Relaxed structures from a DFT study of Bi on Zn's site in ZnSe (F-43m)

They can include metastable forms and reference structures, such as a clean host or a free molecule. Learned potentials proposed many of the starting structures, and made any amorphous part.

A periodic cell (BiSe27Zn26, charge -1), relaxed in DD-RSH-CAM:
54
Lattice="-8.4998 0 8.4998 0 8.4998 8.4998 -8.4998 8.4998 0" pbc="T T T"
Zn -2.779 2.814 0.055
Zn -5.728 2.938 2.793
Zn -2.944 0.176 3.042
Zn -8.525 5.664 2.988
Se -4.259 4.284 4.22
Se -7.05 7.153 4.206
Se -9.842 10.008 4.242
Zn -5.623 0.13 5.645
Zn -2.843 2.844 5.627
Zn -5.695 5.703 5.63
Zn -8.485 8.529 5.648
Zn -11.3 5.642 5.666
Zn -8.453 2.76 5.793
Se -4.31 7.126 7.038
Se -9.874 12.682 7
Se -7.048 4.273 7.081
Se -9.89 7.095 7.066
Se -7.051 9.929 7.078
Se -12.73 9.975 7.089
Zn -2.616 5.89 8.281
Zn -14.09 5.654 8.448
Zn -8.471 5.689 8.489
Zn -11.318 8.526 8.466
Zn -5.67 8.513 8.52
Zn -8.496 11.329 8.478
Bi -8.873 16.06 8.482
Zn -14.121 11.412 8.577
Se -15.584 9.972 9.77
Se -12.629 12.819 9.797
Se -9.895 4.286 9.925
Se -12.752 7.114 9.881
Se -7.051 7.074 9.939
Se -9.897 9.918 9.911
Se -7.153 12.855 9.874
Se -4.286 9.961 9.952
Se -10.502 15.213 10.598
Zn -14.213 8.626 11.21
Zn -16.883 11.339 11.227
Zn -11.336 5.718 11.309
Zn -8.49 8.498 11.329
Zn -11.34 11.395 11.291
Zn -14.033 14.153 11.281
Se -9.903 7.084 12.749
Se -12.717 9.908 12.697
Se -7.085 9.958 12.722
Se -15.488 12.71 12.659
Se -9.88 12.613 12.868
Se -12.785 15.577 12.854
Zn -16.969 14.07 14.043
Zn -14.12 11.321 14.128
Zn -11.328 8.525 14.169
Se -15.326 15.387 15.257
Se -12.679 12.672 15.593
Se -9.891 9.828 15.679

A periodic cell (BiSe27Zn26, charge -2, net moment 1 μB), relaxed in DD-RSH-CAM:
54
Lattice="-8.4998 0 8.4998 0 8.4998 8.4998 -8.4998 8.4998 0" pbc="T T T"
Zn -8.453 5.824 2.732
Zn -5.654 2.873 2.795
Zn -3.041 0.23 3.047
Se -4.228 4.278 4.224
Se -7.02 7.133 4.224
Se -9.859 9.993 4.233
Zn -2.8 2.869 5.644
Zn -8.482 8.508 5.622
Zn -5.736 0.156 5.732
Zn -5.652 5.706 5.653
Se -7.049 4.268 7.049
Se -9.904 7.086 7.034
Se -4.223 7.132 7.024
Se -7.04 9.912 7.041
Se -9.873 12.722 7.037
Se -12.717 9.979 7.079
Zn -11.21 2.815 8.407
Zn -2.674 5.869 8.437
Zn -8.463 5.689 8.458
Zn -11.326 8.507 8.459
Zn -5.624 8.507 8.482
Zn -14.186 11.345 8.541
Zn -8.466 11.324 8.457
Bi -8.888 15.826 8.917
Se -15.623 9.893 9.774
Se -12.714 12.744 9.805
Se -9.892 4.286 9.891
Se -12.751 7.09 9.875
Se -7.039 7.086 9.902
Se -9.892 9.908 9.884
Se -4.236 9.989 9.866
Se -7.049 12.727 9.869
Se -10.806 15.133 10.833
Zn -8.403 2.826 11.21
Zn -14.197 8.608 11.231
Zn -11.311 5.717 11.305
Zn -8.471 8.508 11.319
Zn -11.306 11.406 11.292
Zn -14.052 14.167 11.289
Se -9.881 7.09 12.747
Se -12.688 9.911 12.689
Se -7.085 9.976 12.712
Se -15.522 12.718 12.667
Se -9.81 12.705 12.737
Se -12.924 15.618 12.926
Zn -11.292 14.161 14.049
Zn -14.106 11.327 14.105
Zn -16.932 14.124 14.105
Zn -11.234 8.608 14.198
Zn -8.533 11.318 14.211
Se -15.439 15.498 15.434
Se -12.665 12.711 15.528
Se -9.768 9.863 15.65
Zn -14.11 14.124 16.925

A periodic cell (BiSe27Zn26, net moment 1 μB), relaxed in DD-RSH-CAM:
54
Lattice="-8.4998 0 8.4998 0 8.4998 8.4998 -8.4998 8.4998 0" pbc="T T T"
Bi -8.052 7.92 0.444
Zn -5.694 2.908 2.808
Zn -2.961 0.12 2.905
Zn -0.078 2.915 2.854
Zn -8.526 5.624 2.92
Se -4.26 4.293 4.241
Se -7.107 7.121 4.243
Se -9.935 9.951 4.265
Zn -5.593 0.122 5.54
Zn -2.831 2.906 5.668
Zn -5.679 5.719 5.651
Zn -8.514 8.53 5.676
Se -7.099 4.295 7.054
Se -9.926 7.098 7.074
Se -4.262 7.121 7.072
Se -7.093 9.938 7.083
Se -12.733 9.954 7.065
Se -9.909 12.808 7.093
Zn -5.644 2.919 8.421
Zn -14.076 5.62 8.475
Zn -2.93 5.65 8.475
Zn -8.504 5.697 8.496
Zn -11.325 8.53 8.487
Zn -5.677 8.526 8.504
Zn -8.507 11.358 8.494
Se -9.945 4.294 9.902
Se -12.756 7.12 9.894
Se -7.087 7.1 9.914
Se -9.917 9.938 9.909
Se -4.285 9.98 9.9
Se -12.77 12.729 9.93
Se -7.112 12.811 9.888
Se -15.425 10.146 10.071
Se -10.265 15.38 10.224
Zn -11.347 5.719 11.323
Zn -5.684 5.674 11.319
Zn -8.497 8.526 11.325
Zn -11.334 11.339 11.347
Zn -14.114 8.526 11.386
Se -9.927 7.121 12.741
Se -7.101 9.98 12.717
Se -15.573 12.727 12.731
Se -12.762 15.565 12.738
Se -12.696 9.912 12.804
Se -9.921 12.694 12.813
Zn -8.525 5.65 14.074
Zn -11.252 8.564 14.249
Zn -14.154 11.338 14.166
Zn -8.534 11.292 14.238
Zn -11.337 14.171 14.163
Se -15.268 15.378 15.234
Se -12.685 12.692 15.577
Se -9.799 9.847 15.705
Zn -11.264 11.293 16.969

A periodic cell (BiSe27Zn26, charge -1, net moment 2 μB), relaxed in DD-RSH-CAM:
54
Lattice="-8.4998 0 8.4998 0 8.4998 8.4998 -8.4998 8.4998 0" pbc="T T T"
Zn -5.66 2.916 2.787
Zn -8.498 5.657 2.863
Zn -2.998 0.212 2.997
Se -4.227 4.297 4.228
Se -7.067 7.114 4.214
Se -9.877 9.991 4.254
Zn -5.606 0.196 5.605
Zn -5.651 5.72 5.649
Zn -8.493 8.513 5.64
Zn -8.504 2.809 5.722
Zn -2.784 2.921 5.662
Se -7.054 4.28 7.054
Se -9.906 7.089 7.055
Se -4.215 7.115 7.066
Se -7.063 9.921 7.062
Se -12.691 10.001 7.075
Se -9.869 12.806 7.078
Zn -11.229 2.811 8.433
Zn -5.716 2.816 8.503
Zn -8.476 5.684 8.475
Zn -2.867 5.663 8.5
Zn -11.319 8.522 8.467
Zn -5.641 8.514 8.491
Zn -8.479 11.35 8.476
Bi -8.711 15.928 8.739
Se -15.62 9.88 9.813
Se -9.897 4.273 9.897
Se -12.739 7.104 9.882
Se -7.054 7.09 9.905
Se -9.895 9.929 9.894
Se -4.254 9.991 9.877
Se -12.79 12.683 9.888
Se -7.072 12.796 9.871
Se -10.595 15.203 10.592
Zn -8.434 2.816 11.231
Zn -11.306 5.716 11.302
Zn -8.47 8.522 11.315
Zn -14.19 8.578 11.255
Zn -11.328 11.349 11.328
Zn -14.124 14.167 11.32
Se -9.883 7.104 12.737
Se -12.723 9.885 12.727
Se -7.077 9.999 12.693
Se -15.554 12.703 12.689
Se -9.883 12.679 12.793
Se -12.82 15.602 12.822
Zn -8.425 5.669 14.091
Zn -14.128 11.328 14.128
Zn -11.32 14.165 14.123
Zn -11.251 8.578 14.192
Se -15.284 15.505 15.286
Se -9.806 9.868 15.632
Se -12.686 12.7 15.555
Zn -14.093 14.163 16.924

A periodic cell (BiSe27Zn26, charge -1), relaxed in DD-RSH-CAM with forces of up to 0.11 eV/Å left:
54
Lattice="-8.4998 0 8.4998 0 8.4998 8.4998 -8.4998 8.4998 0" pbc="T T T"
Zn -2.958 0.206 3.003
Zn -8.518 5.695 2.951
Se -4.275 4.293 4.221
Se -7.056 7.152 4.223
Se -9.86 10.01 4.242
Zn -5.605 0.159 5.612
Zn -2.86 2.846 5.625
Zn -8.497 8.536 5.648
Zn -11.293 5.651 5.657
Zn -5.697 5.718 5.654
Zn -8.461 2.771 5.788
Se -9.895 12.688 7.014
Se -7.056 4.276 7.088
Se -9.898 7.105 7.073
Se -4.28 7.119 7.058
Se -7.053 9.93 7.075
Se -12.743 9.985 7.099
Zn -14.062 5.662 8.423
Zn -2.685 5.813 8.355
Bi -8.826 15.986 8.431
Zn -11.243 2.795 8.541
Zn -8.486 5.691 8.495
Zn -11.33 8.531 8.475
Zn -5.667 8.509 8.511
Zn -8.502 11.323 8.472
Zn -14.169 11.39 8.592
Se -15.627 9.922 9.78
Se -12.667 12.784 9.833
Se -7.155 12.871 9.84
Se -9.897 4.279 9.931
Se -12.753 7.112 9.887
Se -7.054 7.078 9.938
Se -9.898 9.921 9.914
Se -4.297 9.988 9.925
Se -10.489 15.26 10.554
Zn -14.211 8.619 11.232
Zn -16.884 11.334 11.237
Zn -11.337 5.714 11.31
Zn -8.492 8.5 11.332
Zn -11.325 11.385 11.318
Zn -5.742 11.462 11.278
Zn -14.059 14.163 11.31
Se -9.903 7.082 12.746
Se -12.703 9.892 12.717
Se -7.091 9.978 12.711
Se -15.501 12.7 12.679
Se -9.859 12.642 12.848
Se -12.761 15.596 12.832
Zn -8.484 5.588 14.068
Zn -14.107 11.323 14.137
Zn -11.293 8.518 14.198
Se -15.252 15.369 15.189
Se -12.649 12.664 15.591
Se -9.835 9.806 15.697
